Relaxed structures from a DFT study of Ni on In's site in InP (F-43m)

They can include metastable forms and reference structures, such as a clean host or a free molecule. Learned potentials proposed many of the starting structures, and made any amorphous part.

A periodic cell (In26NiP27, charge -1, atomic moments summing to 1.6 μB), relaxed in r2SCAN+rVV10 with forces of up to 0.19 eV/Å left:
54
Lattice="-8.8286 0 8.8286 0 8.8286 8.8286 -8.8286 8.8286 0" pbc="T T T"
In -5.885 2.942 2.945
P -4.416 4.417 4.416
P -7.353 7.349 4.415
P -10.299 10.296 4.409
In -2.945 2.949 5.884
In -5.895 5.883 5.9
In -8.827 8.83 5.881
P -7.363 4.378 7.362
P -10.296 7.348 7.361
P -4.409 7.354 7.359
P -13.248 10.296 7.359
P -7.359 10.302 7.361
P -10.304 13.25 7.353
Ni -8.844 0.051 8.815
In -8.83 5.867 8.829
In -11.776 8.829 8.831
In -5.883 8.831 8.829
In -8.828 11.793 8.83
In -14.765 11.706 8.866
In -11.715 14.779 8.858
P -16.292 10.12 10.195
P -10.139 16.331 10.155
P -10.296 4.377 10.297
P -13.242 7.349 10.307
P -7.361 7.348 10.299
P -10.297 10.301 10.299
P -4.402 10.295 10.298
P -13.24 13.241 10.279
P -7.349 13.248 10.311
In -14.74 8.857 11.747
In -17.619 11.707 11.723
In -8.859 14.774 11.721
In -11.718 17.635 11.719
In -11.759 5.882 11.765
In -8.83 8.831 11.777
In -11.779 11.783 11.777
In -14.712 14.702 11.772
P -13.246 10.29 13.24
P -16.205 13.243 13.246
P -10.283 13.248 13.236
P -13.244 16.189 13.243
P -10.299 7.352 13.25
P -7.359 10.296 13.256
In -11.751 8.862 14.735
In -14.709 11.783 14.707
In -11.775 14.703 14.712
In -8.877 11.719 14.753
In -17.624 14.779 14.772
In -14.767 17.636 14.769
P -13.252 13.247 16.204
P -10.208 10.148 16.277
P -16.331 16.334 16.35
In -11.732 11.718 17.611
In -14.766 14.775 17.631

A periodic cell (In26NiP27, charge +1), relaxed in HSE06 with forces of up to 0.17 eV/Å left:
54
Lattice="-8.8286 0 8.8286 0 8.8286 8.8286 -8.8286 8.8286 0" pbc="T T T"
In -2.927 0.04 2.908
In -2.938 5.839 2.925
In -8.827 5.969 2.896
In -8.831 11.694 2.911
In -5.862 8.806 2.972
P -4.42 4.389 4.409
P -7.348 7.339 4.439
P -10.298 10.272 4.433
In -2.979 8.826 5.848
In -5.924 0.04 5.899
In -2.944 2.959 5.887
In -5.903 5.839 5.893
In -8.825 8.808 5.907
In -5.904 11.789 5.886
P -4.446 7.348 7.335
P -7.387 4.34 7.364
P -10.303 7.324 7.355
P -13.228 10.27 7.361
P -7.368 10.305 7.354
P -10.3 13.259 7.356
Ni -8.838 0.11 8.821
In -8.838 5.853 8.82
In -14.77 5.971 8.836
In -2.902 5.974 8.8
In -11.752 8.808 8.833
In -5.921 8.811 8.811
In -14.753 11.692 8.823
In -2.931 11.699 8.801
In -8.834 11.783 8.824
P -10.112 16.41 10.113
P -16.292 9.983 10.202
P -10.292 4.34 10.274
P -13.222 7.341 10.309
P -7.373 7.327 10.285
P -10.305 10.305 10.289
P -4.444 10.276 10.28
P -13.244 13.244 10.267
P -7.371 13.261 10.29
In -8.848 8.812 11.736
In -5.899 5.87 11.757
In -11.774 11.789 11.752
In -5.903 11.79 11.755
P -10.324 7.347 13.21
P -13.254 10.328 13.233
P -7.378 10.278 13.211
P -16.216 13.245 13.244
P -10.294 13.25 13.221
P -13.255 16.175 13.232
In -8.854 5.972 14.75
In -8.861 11.702 14.722
In -11.782 14.701 14.707
P -13.265 13.249 16.197
P -10.208 10.011 16.27
P -16.378 16.41 16.37

A periodic cell (In26NiP27, charge +1), relaxed in HSE06:
54
Lattice="-8.8286 0 8.8286 0 8.8286 8.8286 -8.8286 8.8286 0" pbc="T T T"
In -2.938 5.84 2.925
In -8.844 5.954 2.901
In -8.831 11.708 2.92
In -5.871 8.812 2.958
P -4.421 4.389 4.409
P -7.35 7.334 4.428
P -10.306 10.276 4.43
In -2.941 2.959 5.889
In -5.907 5.84 5.891
In -8.828 8.813 5.894
In -2.97 8.827 5.861
In -5.904 11.781 5.886
P -4.444 7.341 7.336
P -7.385 4.345 7.359
P -10.302 7.329 7.356
P -13.229 10.274 7.352
P -7.37 10.294 7.356
P -10.296 13.261 7.36
Ni -8.84 0.118 8.817
In -8.839 5.853 8.821
In -14.759 5.954 8.816
In -2.913 5.96 8.815
In -11.764 8.813 8.831
In -5.91 8.816 8.817
In -14.74 11.708 8.822
In -2.941 11.71 8.79
In -8.832 11.786 8.826
P -16.245 10.102 10.247
P -10.171 16.339 10.17
P -10.298 4.345 10.276
P -13.229 7.334 10.308
P -7.375 7.329 10.284
P -10.301 10.294 10.289
P -4.439 10.281 10.288
P -13.247 13.239 10.279
P -7.369 13.262 10.289
In -2.926 8.839 11.734
In -5.897 5.883 11.761
In -8.841 8.817 11.751
In -11.772 11.78 11.753
In -5.906 11.784 11.753
P -10.322 7.34 13.217
P -13.254 10.311 13.231
P -7.37 10.282 13.22
P -16.206 13.238 13.241
P -10.301 13.243 13.222
P -13.253 16.182 13.233
In -8.835 5.96 14.743
In -5.926 8.836 14.731
In -8.873 11.709 14.717
In -11.783 14.711 14.704
P -10.258 10.117 16.229
P -13.261 13.242 16.185
P -16.316 16.336 16.315

A periodic cell (In26NiP27, net moment 3 μB), relaxed in HSE06:
54
Lattice="-8.8286 0 8.8286 0 8.8286 8.8286 -8.8286 8.8286 0" pbc="T T T"
In -2.932 0.028 2.929
In -5.895 2.969 2.935
In -8.845 5.922 2.928
P -4.414 4.416 4.414
P -7.355 7.365 4.41
P -10.302 10.304 4.42
In -5.898 0.028 5.897
In -2.936 2.97 5.891
In -11.768 5.88 5.889
In -5.887 5.899 5.883
In -8.828 8.832 5.886
P -7.356 4.411 7.357
P -10.299 7.356 7.357
P -4.413 7.364 7.355
P -13.235 10.303 7.356
P -7.354 10.302 7.356
P -10.29 13.263 7.366
In -11.719 2.901 8.818
In -5.934 2.904 8.835
In -14.728 5.922 8.816
In -8.829 5.886 8.828
In -2.929 5.923 8.839
In -11.77 8.831 8.829
In -5.887 8.831 8.829
In -8.829 11.777 8.829
Ni -8.824 17.577 8.833
P -16.324 10.165 10.159
P -10.232 16.281 10.229
P -10.299 4.41 10.302
P -13.244 7.365 10.303
P -7.356 7.353 10.301
P -10.3 10.301 10.303
P -4.42 10.306 10.3
P -13.254 13.23 10.289
P -7.366 13.262 10.292
In -8.819 2.903 11.722
In -14.76 8.867 11.725
In -11.772 5.899 11.772
In -5.887 5.884 11.77
In -8.828 8.831 11.771
In -11.778 11.778 11.779
P -10.301 7.365 13.247
P -13.24 10.283 13.245
P -7.357 10.306 13.239
P -16.195 13.23 13.231
P -13.24 16.185 13.245
P -10.286 13.229 13.256
In -8.814 5.924 14.728
In -14.707 11.777 14.708
In -11.722 8.867 14.764
In -8.842 11.729 14.768
P -13.23 13.229 16.2
P -10.155 10.159 16.333
P -16.252 16.281 16.257

A periodic cell (In26NiP27, charge -1, net moment 2 μB), relaxed in HSE06:
54
Lattice="-8.8286 0 8.8286 0 8.8286 8.8286 -8.8286 8.8286 0" pbc="T T T"
P -4.411 4.408 4.415
P -7.346 7.345 4.412
P -10.296 10.297 4.411
In -5.894 5.87 5.897
In -8.822 8.824 5.877
In -11.765 11.774 5.892
P -4.409 7.346 7.35
P -7.361 4.376 7.362
P -10.293 7.352 7.364
P -13.245 10.295 7.362
P -7.361 10.297 7.363
P -10.298 13.259 7.357
Ni -8.833 0.084 8.825
In -8.829 5.862 8.829
In -11.777 8.824 8.836
In -5.876 8.826 8.824
In -8.827 11.792 8.83
In -14.746 11.723 8.871
In -11.723 14.773 8.86
P -16.248 10.172 10.237
P -10.179 16.31 10.184
P -10.296 4.374 10.297
P -13.244 7.345 10.31
P -7.361 7.353 10.294
P -10.293 10.298 10.297
P -4.407 10.298 10.299
P -13.238 13.251 10.288
P -7.354 13.259 10.305
In -17.613 11.723 11.74
In -8.861 14.771 11.726
In -11.725 17.637 11.727
In -11.758 5.872 11.762
In -8.833 8.824 11.781
In -14.724 8.851 11.761
In -11.773 11.784 11.77
In -5.89 11.773 11.768
In -14.71 14.715 11.777
P -13.244 10.305 13.242
P -7.36 10.298 13.249
P -16.196 13.25 13.249
P -10.29 13.252 13.235
P -13.242 16.2 13.244
P -10.307 7.347 13.251
In -11.764 8.854 14.724
In -8.874 11.73 14.741
In -14.714 11.784 14.714
In -11.776 14.715 14.709
In -17.622 14.774 14.763
In -14.76 17.637 14.76
P -10.242 10.187 16.242
P -13.249 13.253 16.196
P -16.299 16.311 16.309
In -11.745 11.729 17.611
In -14.76 14.77 17.627

A periodic cell (In26NiP27, charge -2, net moment 1 μB), relaxed in HSE06:
54
Lattice="-8.8286 0 8.8286 0 8.8286 8.8286 -8.8286 8.8286 0" pbc="T T T"
P -4.409 4.416 4.408
P -7.35 7.346 4.385
P -10.295 10.301 4.391
In -5.888 5.897 5.887
In -8.819 8.827 5.857
In -11.767 11.766 5.884
P -4.382 7.347 7.349
P -7.352 4.395 7.351
P -10.293 7.356 7.351
P -13.259 10.299 7.356
P -7.35 10.292 7.355
P -10.298 13.249 7.35
Ni -8.817 0.022 8.827
In -8.825 5.87 8.826
In -11.791 8.823 8.828
In -5.856 8.825 8.82
In -8.825 11.784 8.825
In -14.769 11.724 8.886
In -11.71 14.762 8.882
P -16.31 10.176 10.17
P -10.159 16.3 10.158
P -10.297 4.393 10.301
P -13.266 7.35 10.301
P -7.35 7.356 10.299
P -10.297 10.29 10.297
P -4.389 10.301 10.296
P -13.235 13.236 10.288
P -7.348 13.25 10.297
In -14.772 8.894 11.71
In -17.59 11.724 11.711
In -8.883 14.762 11.708
In -11.7 17.604 11.7
In -11.762 5.899 11.759
In -8.829 8.824 11.792
In -11.779 11.774 11.786
In -5.887 11.765 11.764
In -14.697 14.704 11.779
P -13.235 10.267 13.241
P -16.188 13.236 13.241
P -10.281 13.238 13.242
P -13.235 16.203 13.24
P -10.299 7.347 13.267
P -7.354 10.298 13.262
In -14.692 11.772 14.697
In -11.778 14.701 14.702
In -11.703 8.894 14.773
In -8.889 11.718 14.772
In -17.595 14.76 14.765
In -14.776 17.601 14.777
P -13.237 13.234 16.198
P -10.158 10.164 16.319
P -16.318 16.296 16.316
In -11.704 11.718 17.591
In -14.767 14.764 17.593

A periodic cell (In26NiP27, charge -3), relaxed in HSE06 with forces of up to 0.15 eV/Å left:
54
Lattice="-8.8286 0 8.8286 0 8.8286 8.8286 -8.8286 8.8286 0" pbc="T T T"
P -4.424 4.428 4.405
P -7.372 7.359 4.37
P -10.319 10.3 4.387
In -2.943 2.955 5.885
In -5.908 5.915 5.883
In -8.841 8.827 5.851
P -7.358 4.385 7.341
P -10.31 7.341 7.346
P -13.267 10.3 7.34
P -7.363 10.296 7.345
P -4.392 7.355 7.354
P -10.306 13.273 7.352
In -8.838 5.848 8.82
In -11.802 8.827 8.818
In -5.874 8.825 8.822
In -8.838 11.794 8.82
Ni -8.834 17.585 8.825
In -14.816 11.674 8.895
In -11.711 14.786 8.911
P -16.428 10.079 10.054
P -10.151 16.378 10.123
P -10.316 4.385 10.3
P -7.364 7.34 10.296
P -13.284 7.359 10.286
P -10.31 10.296 10.298
P -4.408 10.301 10.3
P -13.26 13.215 10.27
P -7.372 13.277 10.287
In -14.823 8.93 11.661
In -17.59 11.672 11.668
In -8.933 14.794 11.685
In -11.725 17.584 11.702
In -11.773 5.915 11.752
In -8.835 8.825 11.79
In -11.805 11.776 11.795
In -5.909 11.785 11.751
In -14.716 14.671 11.773
P -13.248 10.243 13.238
P -16.22 13.215 13.227
P -10.277 13.217 13.246
P -13.252 16.165 13.236
P -10.304 7.354 13.269
P -7.357 10.302 13.255
In -14.694 11.775 14.679
In -11.788 14.67 14.697
In -11.677 8.925 14.811
In -8.919 11.669 14.804
In -17.574 14.789 14.781
In -14.783 17.584 14.765
P -13.241 13.216 16.207
P -16.36 16.378 16.343
P -10.068 10.068 16.423
In -11.686 11.671 17.571
In -14.797 14.792 17.555

A periodic cell (In26NiP27, charge +1, net moment 2 μB), relaxed in HSE06:
54
Lattice="-8.8286 0 8.8286 0 8.8286 8.8286 -8.8286 8.8286 0" pbc="T T T"
In -2.934 0.037 2.932
In -5.894 2.972 2.936
In -8.847 5.923 2.929
P -4.415 4.411 4.413
P -7.352 7.357 4.404
P -10.296 10.299 4.419
In -5.896 0.037 5.895
In -8.847 2.909 5.938
In -2.937 2.973 5.89
In -11.766 5.891 5.892
In -5.885 5.904 5.881
In -8.823 8.831 5.883
P -7.356 4.405 7.356
P -10.296 7.358 7.361
P -4.408 7.357 7.352
P -13.236 10.3 7.361
P -7.36 10.295 7.36
P -10.292 13.258 7.364
In -11.72 2.91 8.814
In -5.932 2.913 8.839
In -14.728 5.922 8.814
In -8.828 5.891 8.828
In -2.929 5.924 8.839
In -11.773 8.831 8.835
In -5.885 8.832 8.824
In -8.828 11.784 8.829
Ni -8.823 17.574 8.834
P -16.324 10.152 10.159
P -10.232 16.279 10.231
P -10.3 4.406 10.302
P -13.251 7.357 10.306
P -7.359 7.356 10.299
P -10.296 10.295 10.298
P -4.419 10.3 10.296
P -13.254 13.227 10.295
P -7.364 13.26 10.294
In -8.815 2.912 11.724
In -14.754 8.876 11.731
In -11.774 5.904 11.774
In -5.889 5.893 11.767
In -8.833 8.832 11.773
In -11.773 11.778 11.774
P -13.24 10.29 13.246
P -7.362 10.301 13.239
P -16.189 13.227 13.231
P -13.241 16.181 13.245
P -10.304 7.357 13.252
P -10.294 13.226 13.257
In -8.814 5.924 14.729
In -14.712 11.778 14.713
In -11.726 8.875 14.76
P -13.229 13.226 16.192
P -10.155 10.145 16.333
P -16.252 16.28 16.256

A periodic cell (In26NiP27, net moment 1 μB), relaxed in HSE06:
54
Lattice="-8.8286 0 8.8286 0 8.8286 8.8286 -8.8286 8.8286 0" pbc="T T T"
In -2.892 0.001 2.895
P -4.413 4.395 4.414
P -7.341 7.342 4.415
P -10.287 10.293 4.409
In -5.936 0.002 5.935
In -11.775 5.894 5.882
In -5.892 5.869 5.896
In -8.818 8.823 5.881
In -11.768 11.771 5.89
P -4.412 7.346 7.347
P -7.361 4.37 7.362
P -10.293 7.35 7.364
P -13.248 10.292 7.37
P -7.354 10.296 7.356
P -10.298 13.242 7.357
Ni -8.833 0.091 8.827
In -8.829 5.864 8.828
In -11.776 8.823 8.839
In -5.88 8.826 8.822
In -8.825 11.78 8.831
In -11.721 14.775 8.843
In -14.746 11.736 8.876
P -16.25 10.158 10.236
P -10.167 16.303 10.171
P -10.294 4.369 10.297
P -13.242 7.342 10.315
P -7.364 7.349 10.293
P -10.3 10.297 10.302
P -4.402 10.294 10.289
P -7.354 13.245 10.306
P -13.232 13.255 10.289
In -17.608 11.736 11.74
In -8.847 14.774 11.727
In -11.76 5.87 11.765
In -5.881 5.894 11.775
In -8.836 8.826 11.776
In -14.721 8.852 11.765
In -11.775 11.787 11.773
In -5.888 11.768 11.768
P -10.309 7.345 13.245
P -13.244 10.301 13.243
P -10.291 13.256 13.23
P -13.242 16.2 13.244
P -7.37 10.296 13.253
P -16.196 13.255 13.254
In -11.765 8.855 14.719
In -8.881 11.742 14.742
In -14.712 11.788 14.712
In -17.639 14.776 14.764
P -10.239 10.17 16.244
P -13.255 13.258 16.195
P -16.313 16.304 16.321
In -11.742 11.742 17.606
In -14.762 14.772 17.642

A periodic cell (In26NiP27, charge +1), relaxed in DD-RSH-CAM:
54
Lattice="-8.8286 0 8.8286 0 8.8286 8.8286 -8.8286 8.8286 0" pbc="T T T"
In -2.93 0.017 2.913
In -2.929 5.849 2.931
In -5.875 8.815 2.949
P -4.422 4.384 4.407
P -7.369 7.325 4.413
P -10.296 10.287 4.418
In -2.94 2.954 5.889
In -5.921 5.846 5.883
In -8.829 8.824 5.883
In -2.971 8.819 5.868
P -7.387 4.341 7.345
P -4.45 7.324 7.337
P -10.305 13.254 7.35
P -10.296 7.322 7.354
P -13.238 10.277 7.362
P -7.368 10.298 7.352
Ni -8.834 0.103 8.823
In -8.838 5.846 8.822
In -14.756 5.95 8.805
In -2.917 5.952 8.831
In -11.764 8.818 8.827
In -5.91 8.82 8.813
In -14.757 11.715 8.848
In -8.837 11.796 8.82
P -10.225 16.316 10.19
P -10.291 4.341 10.296
P -13.226 7.325 10.303
P -7.377 7.325 10.287
P -16.231 10.128 10.261
P -10.305 10.298 10.289
P -4.437 10.28 10.282
P -13.256 13.232 10.265
P -7.369 13.256 10.291
In -17.603 11.72 11.747
In -8.878 14.784 11.712
In -5.888 5.885 11.762
In -8.847 8.825 11.759
In -11.789 11.789 11.753
In -5.909 11.785 11.753
P -10.308 7.327 13.229
P -13.251 10.295 13.235
P -7.377 10.288 13.224
P -10.308 13.243 13.217
P -13.252 16.182 13.234
P -16.197 13.244 13.252
In -5.917 8.844 14.726
In -8.906 11.719 14.721
In -14.715 11.79 14.714
In -11.787 14.714 14.704
In -8.8 5.958 14.758
P -10.271 10.134 16.213
P -13.247 13.233 16.202
P -16.276 16.315 16.282
In -11.751 11.718 17.619

A periodic cell (In26NiP27, charge +1, net moment 2 μB), relaxed in DD-RSH-CAM:
54
Lattice="-8.8286 0 8.8286 0 8.8286 8.8286 -8.8286 8.8286 0" pbc="T T T"
In -2.942 5.871 2.93
P -4.423 4.386 4.407
P -7.366 7.327 4.406
P -10.3 10.279 4.401
In -2.948 2.938 5.88
In -5.905 5.871 5.884
In -8.832 8.826 5.877
P -7.368 4.365 7.348
P -4.426 7.329 7.347
P -7.365 10.289 7.349
P -10.314 13.233 7.344
P -10.303 7.327 7.353
P -13.256 10.28 7.357
Ni -8.841 0.088 8.817
In -8.838 5.858 8.821
In -2.914 5.931 8.846
In -11.78 8.825 8.824
In -5.895 8.826 8.816
In -8.839 11.788 8.82
In -14.747 11.742 8.862
P -10.227 16.256 10.208
P -10.306 4.364 10.296
P -13.248 7.329 10.296
P -7.371 7.329 10.289
P -16.227 10.199 10.255
P -10.31 10.289 10.292
P -4.42 10.28 10.286
P -13.245 13.236 10.279
P -7.362 13.233 10.296
In -2.919 8.818 11.729
In -17.619 11.74 11.743
In -8.868 14.758 11.722
In -5.889 5.885 11.769
In -14.73 8.836 11.757
In -8.844 8.826 11.764
In -11.787 11.785 11.766
In -5.901 11.768 11.76
P -10.308 7.327 13.237
P -13.252 10.28 13.235
P -7.374 10.279 13.24
P -16.204 13.235 13.243
P -10.299 13.236 13.227
P -13.252 16.184 13.234
In -11.776 8.836 14.711
In -5.928 8.818 14.74
In -8.883 11.744 14.723
In -14.717 11.785 14.703
In -11.787 14.714 14.7
In -17.635 14.759 14.749
P -10.282 10.21 16.21
P -13.258 13.237 16.19
P -16.273 16.256 16.265
In -11.761 11.745 17.61
In -14.76 14.758 17.624

A periodic cell (In26NiP27, net moment 3 μB), relaxed in DD-RSH-CAM:
54
Lattice="-8.8286 0 8.8286 0 8.8286 8.8286 -8.8286 8.8286 0" pbc="T T T"
In -2.942 0.016 2.941
In -5.892 2.972 2.937
P -4.415 4.426 4.414
P -7.359 7.362 4.405
P -10.298 10.309 4.414
In -5.886 0.016 5.887
In -2.938 2.972 5.889
In -11.767 5.88 5.89
In -5.889 5.91 5.886
In -8.829 8.838 5.881
P -7.354 4.406 7.354
P -10.296 7.355 7.36
P -4.407 7.361 7.358
P -13.241 10.31 7.359
P -7.358 10.303 7.359
P -10.296 13.262 7.36
In -8.828 5.883 8.829
In -11.775 8.838 8.829
In -5.882 8.838 8.828
In -8.829 11.79 8.828
Ni -8.825 17.556 8.831
In -14.761 11.741 8.854
In -11.761 14.748 8.857
P -16.289 10.201 10.195
P -10.302 4.407 10.304
P -13.25 7.362 10.299
P -7.358 7.355 10.299
P -10.297 10.303 10.3
P -4.415 10.309 10.3
P -13.25 13.223 10.291
P -7.361 13.263 10.297
P -10.285 16.24 10.283
In -14.757 8.878 11.728
In -17.63 11.741 11.723
In -11.77 5.91 11.769
In -5.889 5.88 11.768
In -8.829 8.838 11.776
In -11.779 11.776 11.782
In -8.861 14.747 11.761
P -13.241 10.273 13.245
P -7.358 10.309 13.244
P -16.194 13.223 13.235
P -13.242 16.17 13.244
P -10.298 7.361 13.252
P -10.288 13.222 13.254
In -14.704 11.775 14.706
In -17.626 14.748 14.725
In -11.727 8.876 14.76
In -8.856 11.738 14.764
P -13.231 13.222 16.198
P -16.199 16.239 16.202
P -10.192 10.197 16.296
In -11.722 11.738 17.632
In -14.724 14.746 17.627

A periodic cell (In26NiP27, charge -1, net moment 2 μB), relaxed in DD-RSH-CAM:
54
Lattice="-8.8286 0 8.8286 0 8.8286 8.8286 -8.8286 8.8286 0" pbc="T T T"
P -4.411 4.41 4.415
P -7.348 7.347 4.406
P -10.297 10.299 4.407
In -5.892 5.879 5.893
In -8.823 8.826 5.875
In -11.764 11.772 5.892
P -7.355 4.384 7.358
P -4.404 7.347 7.352
P -10.294 7.353 7.363
P -13.249 10.298 7.36
P -7.361 10.298 7.362
P -10.299 13.261 7.356
Ni -8.837 0.063 8.821
In -8.829 5.862 8.829
In -11.78 8.826 8.835
In -5.874 8.828 8.824
In -8.827 11.793 8.829
In -14.74 11.735 8.869
In -11.732 14.761 8.866
P -16.235 10.215 10.249
P -10.215 16.274 10.221
P -10.3 4.382 10.302
P -13.249 7.347 10.309
P -7.361 7.354 10.294
P -10.293 10.299 10.298
P -4.404 10.3 10.301
P -13.238 13.246 10.29
P -7.354 13.259 10.306
In -17.615 11.735 11.745
In -8.864 14.759 11.735
In -11.735 17.629 11.736
In -11.761 5.88 11.766
In -8.832 8.826 11.783
In -14.728 8.854 11.756
In -11.774 11.78 11.773
In -5.891 11.771 11.768
In -14.71 14.712 11.776
P -13.244 10.298 13.242
P -16.195 13.245 13.249
P -10.29 13.247 13.236
P -13.242 16.194 13.244
P -10.305 7.349 13.257
P -7.359 10.3 13.254
In -11.761 8.855 14.726
In -8.869 11.744 14.735
In -14.712 11.78 14.713
In -11.774 14.711 14.71
In -17.617 14.762 14.755
In -14.75 17.629 14.751
P -10.259 10.232 16.226
P -13.249 13.249 16.196
P -16.262 16.275 16.273
In -11.751 11.742 17.617
In -14.75 14.758 17.624

A periodic cell (In26NiP27, charge -2, net moment 1 μB), relaxed in DD-RSH-CAM:
54
Lattice="-8.8286 0 8.8286 0 8.8286 8.8286 -8.8286 8.8286 0" pbc="T T T"
P -4.41 4.417 4.408
P -7.351 7.348 4.385
P -10.298 10.303 4.391
In -5.89 5.897 5.885
In -8.82 8.829 5.857
In -11.762 11.773 5.887
P -4.385 7.348 7.348
P -7.351 4.394 7.35
P -10.294 7.355 7.351
P -13.256 10.303 7.352
P -7.35 10.293 7.354
P -10.295 13.258 7.354
Ni -8.816 0.023 8.829
In -8.825 5.868 8.826
In -11.79 8.825 8.826
In -5.856 8.826 8.822
In -8.825 11.784 8.825
In -14.765 11.725 8.884
In -11.72 14.76 8.885
P -16.296 10.19 10.181
P -10.188 16.284 10.185
P -10.298 4.392 10.301
P -13.264 7.351 10.3
P -7.35 7.356 10.299
P -10.297 10.292 10.298
P -4.392 10.304 10.3
P -13.236 13.231 10.287
P -7.353 13.26 10.293
In -14.768 8.893 11.712
In -17.591 11.724 11.713
In -8.888 14.76 11.715
In -11.712 17.603 11.71
In -11.762 5.899 11.759
In -8.828 8.826 11.792
In -11.779 11.772 11.788
In -5.892 11.773 11.76
In -14.698 14.701 11.778
P -13.234 10.262 13.242
P -16.189 13.232 13.24
P -10.279 13.234 13.245
P -13.235 16.199 13.241
P -10.299 7.348 13.265
P -7.35 10.3 13.26
In -14.691 11.77 14.696
In -11.777 14.697 14.704
In -11.705 8.892 14.772
In -8.887 11.717 14.77
In -17.591 14.759 14.758
In -14.765 17.6 14.766
P -13.235 13.229 16.2
P -10.168 10.174 16.31
P -16.291 16.281 16.289
In -11.706 11.717 17.592
In -14.758 14.761 17.59

A periodic cell (In26NiP27, charge -3), relaxed in DD-RSH-CAM with forces of up to 0.16 eV/Å left:
54
Lattice="-8.8286 0 8.8286 0 8.8286 8.8286 -8.8286 8.8286 0" pbc="T T T"
P -4.424 4.428 4.405
P -7.372 7.359 4.366
P -10.319 10.302 4.385
In -8.84 8.827 5.85
In -2.942 2.956 5.886
In -5.907 5.917 5.882
P -7.357 4.384 7.339
P -10.31 7.341 7.346
P -13.269 10.302 7.34
P -7.362 10.297 7.345
P -4.389 7.355 7.353
P -10.305 13.277 7.352
In -8.838 5.846 8.819
In -11.803 8.827 8.819
In -5.872 8.825 8.822
In -8.838 11.795 8.82
Ni -8.834 17.582 8.825
In -14.818 11.673 8.896
In -11.712 14.786 8.915
P -16.432 10.078 10.049
P -10.154 16.38 10.124
P -10.318 4.384 10.301
P -7.364 7.34 10.296
P -13.288 7.359 10.287
P -10.31 10.297 10.299
P -4.407 10.303 10.3
P -13.261 13.212 10.268
P -7.372 13.282 10.287
In -14.826 8.935 11.658
In -17.588 11.671 11.665
In -8.939 14.795 11.685
In -11.727 17.582 11.704
In -11.773 5.917 11.752
In -8.836 8.825 11.792
In -11.806 11.775 11.798
In -5.91 11.787 11.75
In -14.717 14.669 11.773
P -13.248 10.237 13.239
P -16.223 13.213 13.225
P -10.274 13.215 13.248
P -13.252 16.164 13.236
P -10.304 7.354 13.273
P -7.357 10.304 13.256
In -14.692 11.775 14.678
In -11.788 14.667 14.698
In -11.674 8.928 14.814
In -8.921 11.667 14.808
In -17.569 14.789 14.78
In -14.782 17.582 14.764
P -13.24 13.214 16.21
P -16.358 16.381 16.34
P -10.064 10.065 16.429
In -14.797 14.792 17.55
In -11.683 11.669 17.568

A periodic cell (In26NiP27, charge -3), relaxed in DD-RSH-CAM with forces of up to 0.35 eV/Å left:
54
Lattice="-8.8286 0 8.8286 0 8.8286 8.8286 -8.8286 8.8286 0" pbc="T T T"
P -4.415 4.409 4.411
P -7.37 7.348 4.384
P -10.307 10.294 4.394
In -5.897 5.899 5.878
In -8.832 8.815 5.869
In -11.764 11.776 5.888
P -7.354 4.392 7.343
P -10.311 7.338 7.346
P -7.367 10.298 7.343
P -4.405 7.349 7.355
P -13.254 10.297 7.351
P -10.301 13.26 7.358
In -8.837 5.857 8.819
In -11.784 8.816 8.827
In -5.889 8.827 8.817
Ni -0.06 8.785 8.802
In -8.831 11.775 8.827
In -14.779 11.714 8.872
In -11.745 14.758 8.882
P -16.31 10.179 10.168
P -10.226 16.265 10.209
P -10.314 4.388 10.299
P -13.269 7.348 10.289
P -7.365 7.34 10.294
P -10.312 10.297 10.295
P -4.413 10.294 10.296
P -13.256 13.225 10.28
P -7.367 13.262 10.289
In -14.782 8.878 11.702
In -17.611 11.711 11.701
In -8.895 14.753 11.722
In -11.742 17.605 11.719
In -11.773 5.898 11.761
In -8.839 8.827 11.773
In -11.792 11.763 11.784
In -5.901 11.781 11.754
In -14.723 14.693 11.768
P -13.255 10.261 13.231
P -7.358 10.297 13.245
P -16.213 13.228 13.234
P -10.294 13.228 13.239
P -13.256 16.186 13.237
P -10.302 7.35 13.256
In -14.706 11.762 14.691
In -11.785 14.69 14.701
In -11.725 8.891 14.763
In -8.889 11.719 14.758
In -17.603 14.766 14.754
In -14.767 17.612 14.752
P -13.253 13.229 16.19
P -10.189 10.188 16.292
P -16.281 16.285 16.274
In -11.73 11.717 17.591
In -14.766 14.759 17.592

A periodic cell (In26NiP27, charge +1, net moment 2 μB), relaxed in DD-RSH-CAM:
54
Lattice="-8.8286 0 8.8286 0 8.8286 8.8286 -8.8286 8.8286 0" pbc="T T T"
In -2.94 0.026 2.94
In -5.894 2.975 2.936
P -4.415 4.417 4.414
P -7.359 7.357 4.406
P -10.296 10.306 4.415
In -5.888 0.026 5.888
In -2.937 2.975 5.891
In -11.768 5.886 5.889
In -5.888 5.912 5.885
In -8.827 8.842 5.882
P -7.354 4.403 7.355
P -10.298 7.351 7.359
P -4.407 7.356 7.358
P -13.241 10.306 7.361
P -7.355 10.3 7.356
P -10.295 13.256 7.361
In -8.828 5.889 8.829
In -11.775 8.842 8.83
In -5.882 8.842 8.827
In -8.829 11.789 8.828
Ni -8.824 17.558 8.831
In -5.933 2.919 8.855
In -2.932 5.922 8.855
P -16.29 10.193 10.194
P -10.301 4.403 10.304
P -13.249 7.357 10.299
P -7.357 7.352 10.3
P -10.301 10.3 10.302
P -4.415 10.305 10.298
P -13.251 13.22 10.292
P -7.363 13.257 10.295
P -10.285 16.235 10.284
In -14.757 8.88 11.729
In -17.629 11.747 11.724
In -11.772 5.912 11.771
In -5.888 5.887 11.769
In -8.83 8.842 11.775
In -11.781 11.781 11.783
In -8.859 14.75 11.761
P -13.24 10.267 13.245
P -7.36 10.305 13.243
P -16.193 13.22 13.234
P -13.241 16.171 13.244
P -10.299 7.356 13.251
P -10.289 13.22 13.255
In -14.702 11.78 14.705
In -17.629 14.75 14.724
In -11.727 8.879 14.759
In -8.856 11.745 14.765
P -13.23 13.219 16.197
P -16.199 16.233 16.201
P -10.191 10.188 16.297
In -11.722 11.745 17.632
In -14.724 14.749 17.63
